DFT results

DFT-r2SCAN predicts that stannite-type copper manganese tin selenide (under biaxial strain of +2% in the (001) plane) has a cell parameter a of 5.879 Å, a c lattice constant of 11.11 Å, a density of 5.332 g cm⁻³, a mean distance to the closest neighbouring atom of 2.466 Å, a shortest Cu–X distance (X in the first shell) of 2.430 Å and a longest Cu bond length in the first coordination shell of 2.430 Å. In the lab, unstrained Cu2MnSnSe4 (I-42m) shows a = 5.766 Å. In the lab, unstrained Cu2MnSnSe4 (tetragonal, I-42m) shows a density of 5.43 g/cm³ (X-ray density). SOGGA gives Hf2 S4 Se4 Sn1 Zr1 [C2/m, #12] (remark: doubtful: it includes the strain energy of another functional's geometry) an E<sub>f</sub> of -1.12 eV atom⁻¹. DFT-PBEsol predicts that Hf1 Mo1 Pd1 Zr1 [P4mm, #99] has a C<sub>13</sub> of 113.0 GPa, a C<sub>33</sub> of 246.1 GPa, a C<sub>44</sub> of 50.28 GPa, a Drude plasma energy ħω_p averaged over directions of 4.370 eV, a Drude plasma frequency for light polarized in the basal plane of 4.531 eV and an ω<sub>p</sub> ∥ c of 4.028 eV. DFT-r2SCAN predicts that Mo1 Re1 S8 Sn2 [P3m1, #156] (remark: doubtful: it includes the strain energy of another functional's geometry) has an E<sub>f</sub> of -0.34 eV atom⁻¹. DFT-r2SCAN predicts that La2 Se4 Sr1 [Fd-3m, #227] has a volume per atom of 36.2 Å^3/atom. DFT-PBEsol gives Sr3Al2O6 [I4/mmm] an ε<sub>s</sub> of 13.0. HSEsol gives zinc-blende GaN [F-43m] (at 4 GPa) a calculated min. direct gap of 3.291 eV. Measurements on GaN (β, F-43m) at ambient pressure find a band gap of 3.23 eV (300 K, direct). PET-OMat-S (machine-learned potential) predicts that Ag1 Al2 Au1 [P4/mmm, #123] (remark: without LO-TO splitting) has a maximum zone-center phonon frequency (no LO-TO splitting) of 312 cm-1.